At the PET-OMat-S+D3(BJ) (machine-learned potential) level, Al3NAs2 in I-4m2 shows a mean lattice thermal conductivity at 300 K of 21.74 W/(m K), a lattice thermal conductivity across the c axis at 300 K of 24.15 W/(m K) and a mean lattice thermal conductivity at 300 K with a single isotope of each element of 21.74 W/(m K).
At the PET-OMAD-S+D3(BJ) (machine-learned potential) level, MgZn2Te3 in P31m shows a mean lattice thermal conductivity at 300 K of 6.143 W/(m K), a lattice thermal conductivity across the c axis at 300 K of 6.123 W/(m K), a lattice thermal conductivity along the c axis at 300 K of 6.184 W/(m K) and a mean lattice thermal conductivity at 300 K with a single isotope of each element of 6.289 W/(m K).
According to PET-MAD-S 1.6+D3(BJ) (machine-learned potential), InAl3As4 in R3m has a mean lattice thermal conductivity at 300 K of 26.24 W/(m K), a lattice thermal conductivity across the c axis at 300 K of 33.30 W/(m K), a lattice thermal conductivity along the c axis at 300 K of 12.12 W/(m K) and a mean lattice thermal conductivity at 300 K with a single isotope of each element of 26.26 W/(m K).
Measurements on CdS (P63mc) find a thermal conductivity of 20 W/(m K) (300 K, approximate), a thermal conductivity of 14 W/(m K) (greenockite, in the basal plane) and a thermal conductivity of 0.2 W/(cm K) (wurtzite, along c). According to PET-OMat-S (machine-learned potential), hexagonal cadmium sulfide has a mean lattice thermal conductivity at 300 K of 14.87 W/(m K), a lattice thermal conductivity across the c axis at 300 K of 14.34 W/(m K), a lattice thermal conductivity along the c axis at 300 K of 15.93 W/(m K) and a mean lattice thermal conductivity at 300 K with a single isotope of each element of 15.56 W/(m K).
At the r²SCAN level, Ca3ZnN2O in P4/mmm shows a mean lattice thermal conductivity at 300 K of 9.474 W/(m K), a lattice thermal conductivity across the c axis at 300 K of 9.369 W/(m K), a lattice thermal conductivity along the c axis at 300 K of 9.682 W/(m K) and a mean lattice thermal conductivity at 300 K with a single isotope of each element of 9.906 W/(m K).
At the PET-OMAD-S (machine-learned potential) level, CuSi2P3 in Imm2 ((100)-plane biaxial strain: -3%) shows a mean lattice thermal conductivity at 300 K of 22.77 W/(m K) and a mean lattice thermal conductivity at 300 K with a single isotope of each element of 23.14 W/(m K).
At the r²SCAN level, Mg4ZnO5 in R-3m shows a mean lattice thermal conductivity at 300 K of 14.39 W/(m K), a lattice thermal conductivity across the c axis at 300 K of 18.14 W/(m K), a lattice thermal conductivity along the c axis at 300 K of 6.882 W/(m K) and a mean lattice thermal conductivity at 300 K with a single isotope of each element of 15.20 W/(m K).
At the PET-OMAD-S (machine-learned potential) level, Al3PAs2 in P3m1 (-1% [1-100] uniaxial strain) shows a mean lattice thermal conductivity at 300 K of 42.54 W/(m K), a lattice thermal conductivity across the c axis at 300 K of 47.19 W/(m K), a lattice thermal conductivity along the c axis at 300 K of 33.25 W/(m K) and a mean lattice thermal conductivity at 300 K with a single isotope of each element of 42.54 W/(m K).
Measurements on ZnTe (F-43m) find a thermal conductivity of 0.18 W/(cm K), or 18 W/(m K) (300 K, lattice part). Measurements on ZnTe (cubic, F-43m) find a thermal conductivity of 0.18 W/(cm K) (300 K). According to PBEsol, wurtzite zinc telluride has a mean lattice thermal conductivity at 300 K of 17.31 W/(m K), a lattice thermal conductivity across the c axis at 300 K of 17.18 W/(m K), a lattice thermal conductivity along the c axis at 300 K of 17.55 W/(m K) and a mean lattice thermal conductivity at 300 K with a single isotope of each element of 17.95 W/(m K).
According to PET-MAD-S 1.6+D3(BJ) (machine-learned potential), Cd2SeS in P3m1 (4 + 4 superlattice) (remark: doubtful: the k-mesh, or the interpolation on it, may be too coarse) has a mean lattice thermal conductivity at 300 K of 4.694 W/(m K), a lattice thermal conductivity along the c axis at 300 K of 3.920 W/(m K) and a mean lattice thermal conductivity at 300 K with a single isotope of each element of 4.815 W/(m K).
According to PET-OMat-S+D3(BJ) (machine-learned potential), Sc2In2AlN5 in R-3m (at 3 GPa) has a mean lattice thermal conductivity at 300 K of 10.12 W/(m K), a lattice thermal conductivity across the c axis at 300 K of 10.93 W/(m K), a lattice thermal conductivity along the c axis at 300 K of 8.491 W/(m K) and a mean lattice thermal conductivity at 300 K with a single isotope of each element of 10.12 W/(m K).
At the r²SCAN level, MgCdZnO3 in P3m1 shows a mean lattice thermal conductivity at 300 K of 16.44 W/(m K), a lattice thermal conductivity across the c axis at 300 K of 20.80 W/(m K), a lattice thermal conductivity along the c axis at 300 K of 7.726 W/(m K) and a mean lattice thermal conductivity at 300 K with a single isotope of each element of 17.54 W/(m K).
According to PBEsol, Zn2ZrO4 in Imma (remark: doubtful: two programs disagree under PBEsol) has a mean lattice thermal conductivity at 300 K of 4.533 W/(m K) and a mean lattice thermal conductivity at 300 K with a single isotope of each element of 4.574 W/(m K).
According to PET-MAD-S 1.6 (machine-learned potential), MgAs2 in I4122 (at 1 GPa) has a mean lattice thermal conductivity at 300 K of 6.279 W/(m K), a lattice thermal conductivity across the c axis at 300 K of 5.395 W/(m K), a lattice thermal conductivity along the c axis at 300 K of 8.047 W/(m K) and a mean lattice thermal conductivity at 300 K with a single isotope of each element of 6.330 W/(m K).
At the PET-OMat-S (machine-learned potential) level, MgCa3O4 in Cmmm shows a mean lattice thermal conductivity at 300 K of 6.657 W/(m K) and a mean lattice thermal conductivity at 300 K with a single isotope of each element of 6.708 W/(m K).
At the PET-OMat-S (machine-learned potential) level, GeSi2 in C2/m shows a mean lattice thermal conductivity at 300 K of 47.08 W/(m K) and a mean lattice thermal conductivity at 300 K with a single isotope of each element of 52.86 W/(m K).
At the r²SCAN level, LiNbRhIn in F-43m shows a mean lattice thermal conductivity at 300 K of 12.34 W/(m K) and a mean lattice thermal conductivity at 300 K with a single isotope of each element of 12.41 W/(m K).
When BiCuSeO (P4/nmm) at ambient pressure is measured, the thermal conductivity is 0.9 W/(m K) (298 K, lattice part). When BiCuSeO (P4/nmm) at ambient pressure is measured, the thermal conductivity is 1.3 W/(m K) (polycrystal, 97.5% dense, 295 K, less the electrons' part, laser flash with Debye-model heat capacity). According to PBEsol, BiCuSeO in P4/nmm (at 12 GPa) (remark: doubtful) has a mean lattice thermal conductivity at 300 K of 4.100 W/(m K), a lattice thermal conductivity across the c axis at 300 K of 4.746 W/(m K), a lattice thermal conductivity along the c axis at 300 K of 2.807 W/(m K) and a mean lattice thermal conductivity at 300 K with a single isotope of each element of 4.113 W/(m K).
At the PET-MAD-S 1.6 (machine-learned potential) level, Li2GeO3 in Cmc21 shows a mean lattice thermal conductivity at 300 K of 12.86 W/(m K) and a mean lattice thermal conductivity at 300 K with a single isotope of each element of 13.24 W/(m K).
According to PET-MAD-S 1.6 (machine-learned potential), Mg2ZnO3 in I4/mmm has a mean lattice thermal conductivity at 300 K of 17.66 W/(m K), a lattice thermal conductivity across the c axis at 300 K of 19.39 W/(m K) and a mean lattice thermal conductivity at 300 K with a single isotope of each element of 18.31 W/(m K).
According to PET-OMat-S (machine-learned potential), AlBN2 in P-4m2 has a mean lattice thermal conductivity at 300 K of 112.6 W/(m K), a lattice thermal conductivity across the c axis at 300 K of 128.5 W/(m K), a lattice thermal conductivity along the c axis at 300 K of 80.69 W/(m K) and a mean lattice thermal conductivity at 300 K with a single isotope of each element of 115.7 W/(m K).
According to r²SCAN, CsKNa2Se2 in P4mm has a mean lattice thermal conductivity at 300 K of 0.770 W/(m K), a lattice thermal conductivity across the c axis at 300 K of 0.939 W/(m K), a lattice thermal conductivity along the c axis at 300 K of 0.432 W/(m K) and a mean lattice thermal conductivity at 300 K with a single isotope of each element of 0.772 W/(m K).
Measurements on GaAs (F-43m) find a thermal conductivity of 46 W/(m K) (typical value). According to r²SCAN, gallium arsenide (GaAs) has a mean lattice thermal conductivity at 300 K of 43.76 W/(m K) and a mean lattice thermal conductivity at 300 K with a single isotope of each element of 44.90 W/(m K).
According to PBEsol, NaMgAs in P4/nmm has a mean lattice thermal conductivity at 300 K of 2.448 W/(m K), a lattice thermal conductivity across the c axis at 300 K of 2.885 W/(m K), a lattice thermal conductivity along the c axis at 300 K of 1.574 W/(m K) and a mean lattice thermal conductivity at 300 K with a single isotope of each element of 2.498 W/(m K).